crystal	space group	case	lab value	method	remark	result
CaO (calcium oxide)	-	-	volume 13.95 Å³/atom (298 K, diffraction)	DFT (r2SCAN)	-	atomic volume 14 A^3/atom
GaN	P63/mmc	-	GaN (wurtzite, P63mc): refractive index 2.3 (at 1550 nm)	HSE06+BSE	-	refractive index n at 589 nm with electron-hole interaction 2.944
HfTiN$_{2}$S	I4mm	under biaxial strain of -1% in the (001) plane	-	LC-ωPBE+SOC	without LO-TO splitting	maximum zone-center phonon frequency (no LO-TO splitting) 726 cm^-1
YFe$_{2}$SiP	I4mm	-	-	DFT-PBEsol	-	near-Fermi-level density of states (DOS, window half-width ≈ 0.2 eV) 0.548 states/eV per atom; polycrystalline shear modulus in the Voigt-Reuss-Hill approximation 113.9 GPa; Young's modulus E in the Hill approximation 278.6 GPa; c$_{11}$ 322.9 GPa; c$_{12}$ 108.5 GPa; c$_{13}$ 100.6 GPa
Pt2NiAl3	R3m	-	-	hybrid DFT (HSE06)	-	bulk modulus K 143 GPa
HfTaNbAl$_{9}$ intermetallic	Fmm2	-	-	r2SCAN+SOC	-	heat of formation -0.4 eV atom⁻¹
BaSiF6	R-3m	+2% uniaxial strain along [0001]	-	DFT-PBEsol	without LO-TO splitting	maximum zone-center phonon frequency (no LO-TO splitting) 695 cm^-1
Au$_{2}$CuSiTe$_{4}$	I$\bar{4}$	-	-	DFT (r2SCAN)	without LO-TO splitting	maximum zone-center phonon frequency (no LO-TO splitting) 322 cm^-1